First-principles data

Task: estimate the GGA-PBEsol result for PdCoOSe [R3m].
Answer: formation energy -0.37 eV/atom

Task: estimate the GGA-PBE result for K4SnS4 [P-43m].
Answer: formation energy -1.05 eV/atom

Task: estimate the PET-OMat-S (machine-learned potential) result for monoclinic IrAgCu₂ [P2/m, no. 10].
Answer: formation energy 0.22 eV/atom

Task: estimate the GGA-PBE result for tetragonal InAlO₃ [I4/mcm, no. 140] (remark: doubtful: it includes the strain energy of another functional's geometry).
Answer: formation energy -2.04 eV/atom

Task: estimate the SevenNet-l3i5 (machine-learned potential) result for cubic Ag₃Sn [Pm-3m, no. 221].
Answer: formation energy 0.00 eV/atom
Experimentally, Ag3Sn (Pmmn) has a formation enthalpy of -18.8 kJ/mol (extrapolated from measurements at 327 to 427 K, at 298 K, by electromotive force measurements).

Task: estimate the GGA-PBEsol result for monoclinic Sr₃Pt₂O₇ [C2/m, no. 12].
Answer: formation energy -1.75 eV/atom

Q: What does GGA-PBEsol give for monoclinic Ag₂In₂Si [Cm, no. 8]?
A: The formation energy is 0.17 eV/atom.

Q: What does GGA-PBEsol give for a two-dimensional structure of V₃SnS₈?
A: The formation energy is -0.68 eV/atom.